Formula & Space group & Theory & Remark & Result & measured \\
\hline
C4H8N2O4 & C2/m & HSE06+D3(BJ) & - & volume 9 Å³ per atom & volume 9.35 Å³/atom (diffraction) \\
Ag2ScGaS4 & I-42m & MACE-MPA-0 (machine-learned potential) & - & shear modulus (Hill average) 12.80 GPa; Young's modulus (Hill average) 35.62 GPa; elastic constant C11 66.82 GPa; elastic constant C12 56.80 GPa; elastic constant C13 47.91 GPa; elastic constant C33 58.93 GPa & - \\
NiCu4S5 & I-4 & DFT-LDA & - & density of states within about 0.2 eV of the Fermi level 0.813 states/eV per atom & - \\
ordered Ba0.75Ca0.25Se & P4/mmm & DFT-LDA & - & lowest optical phonon at the zone centre (negative if imaginary) 38.35 cm⁻¹ & - \\
Zn6S2Se3Te & Pm & DFT (r2SCAN) & - & calculated smallest direct gap 1.473 eV & - \\
calcium sulphite & P21/c & DFT (r2SCAN) & doubtful & mean electron effective mass 2.40 electron masses & - \\
TaWNiAl5 & Pmm2 & DFT-LDA & - & calculated band gap 0.0 eV & - \\
Ta2CoAl4 & Cm & DFT-LDA & - & net magnetic moment 0.0 μB per atom & - \\
C10H8N2O2Te & P-1 & HSE06+D3(BJ) & - & calculated band gap 3.1 eV & - \\
TiP-type HfAs & P63/mmc & DFT (PBEsol) & doubtful: two programs disagree under PBEsol & extinction coefficient at 589 nm 2.879 & - \\
Ta4Fe2NiPtSn4 & I-4 & MACE-MPA-0 (machine-learned potential) & - & elastic constant C44 56.67 GPa; Poisson's ratio (Hill average) 0.357; longitudinal speed of sound in a polycrystal 4.837 km/s; transverse speed of sound in a polycrystal 2.280 km/s; elastic Debye temperature 290.0 K & - \\
Sc3Sb2Te & P-3m1 & DFT-LDA & - & calculated band gap 0.0 eV & - \\